DFT results

hybrid DFT (HSE06) gives O2Si [C2/c, no. 15] (-0.8% biaxial strain in the (010) plane) a calculated band gap Eg of 7.39 eV. In the lab, unstrained O2Si (phase not stated) shows a band gap of 9.0 eV (300 K).

DFT (r2SCAN) predicts that F6MgPb [P4/mmm, no. 123] (at 6 GPa) has a cell volume per atom of 16.4 Å^3/atom. When F6MgPb (R-3) at ambient pressure is measured, the volume is 13.88 Å³/atom (diffraction).

DFT (LDA) predicts that Ge2Si2Ti3Zr [Pm, no. 6] (remark: doubtful: it includes the strain energy of another functional's geometry) has a formation energy from the elements of -0.77 eV per atom.

DFT (r2SCAN) gives Al2BiLaO6 [P42/mcm, no. 132] (at 16 GPa) a hole effective mass (harmonic mean over directions) of 0.746 m_0.